Simulation summary

Crystal, Theory, Result, experiment
monoclinic NiP2, vdW-DF2, a-axis length 6.858 Å; cell parameter along the b axis 5.736 Å; unit cell dimension c 5.774 Å; angle β between lattice vectors a and c 118.94 deg, "a = 6.374, b = 5.616, c = 5.629 Å (single crystal, 100 K, single-crystal X-ray diffraction, on the paper's own axes)"
monoclinic TaNi3, r2SCAN-L, net magnetization 0.0 μB/atom, -
nickelphosphide (Ni3P), BEEF-vdW, C33 260 GPa; C44 59.7 GPa; C66 72.2 GPa, -
hexagonal NbB2, PBE0, a-axis length 3.098 Å; unit cell dimension c 3.284 Å, a = 3.111 Å (hexagonal)